DFT results

InGa₃Te₄ in #156, biaxial ε_∥ = +1.6%, (0001) plane | PBE+D3(BJ) | out-of-plane strain ε_⊥ for the (0001) orientation -1.395 %
hexagonal LaBr₃ in #176 | BLYP | volume 34.7 Å^3/atom; vs experiment: volume 30.98 Å³/atom (diffraction)
Rb₂PtC₂ in #164 | TPSS | calculated bandgap energy 1.16 eV
SnSi₄C₅ in #119 | MACE-MPA-0+D3(BJ) (machine-learned potential) | lowest zone-centre optic mode frequency (negative when imaginary) 126.5 cm⁻¹
L10 FeNi in P4/mmm, +2% biaxial strain in the (001) plane | AM05 | N(E) within ~0.2 eV of E_F 0.653 states/eV per atom | mean magnitude of the group velocity on the Fermi surface 4.535 10⁵ m/s | electron spin polarization in an energy window around E_F -43.65 % | largest local magnetic moment (spin contribution) 2.601 μ_B | strain-induced change in total energy 6.732 meV atom⁻¹ | average in-plane stress (tensile positive) 4.959 GPa; vs experiment: unstrained Fe0.5Ni0.5 (alloy, Fm-3m): ordered moment 2.54 μB (single crystal, for Fe, 300 K, disordered, neutron scattering)
TiAgCoAl in #99 | DFT (PBE) | ΔH_f -0.28 eV/atom
ZnCdW₂O₈ in #3 | r2SCAN meta-GGA | shortest W–X distance (X in the first shell) 1.792 Å | maximum distance from W to its first-shell neighbors 2.102 Å
MnAs in #194, initial structure: wurtzite | DFT-LDA (remark: not the ground state; doubtful) | mean magnitude of the group velocity on the Fermi surface 3.277 10⁵ m/s